Calculated properties

We ran DFT (LDA) on tin(II) telluride in No. 139 and found that its volume per atom is 30.6 Å^3/atom. In the lab, SnTe (Fm-3m) shows a volume of 31.55 Å³/atom (diffraction).
We ran DFT-r2SCAN on In3AsSb2 in No. 164 (-0.8% uniaxial strain along [0001]) and found that its avg. transverse strain ε_T is 0.298 %.
We ran PBE0-1/3 on Cd4GeSiO8 in No. 10 (+1.6% biaxial strain in the (010) plane) and found that its calculated energy gap is 3.67 eV.
When InCuFe2S4 in No. 121 is calculated with MACE-MPA-0 (machine-learned potential) (remark: without LO-TO splitting), the highest phonon wavenumber at q = 0 (without LO–TO splitting) is 293 cm^-1.